Computed values

DFT-LDA run on Pd2Fe7 [P-31m], using the Co2Fe7 cell parameters finished: net magnetic moment μ = 0.03 μ_B/atom
GGA-PBEsol run on GeSiC [P3m1], -1% strain applied along the [0001] axis finished: DOS within ~0.2 eV of E_F = 0.200 states/eV per atom, ΔE vs. the undeformed cell = 0.963 meV atom⁻¹, uniaxial tensile stress (negative in compression) = -2.221 GPa
RS-DDH run on potassium hexafluoroiodate [R-3] finished: computed VBM–CBM gap = 7.06 eV
r²SCAN run on NbRh [P2/m], at 9 GPa finished: average volume per atom = 15.1 Å^3/atom; vs experimental value: NbRh (P4/mmm) at ambient pressure: volume 15.38 Å³/atom (diffraction)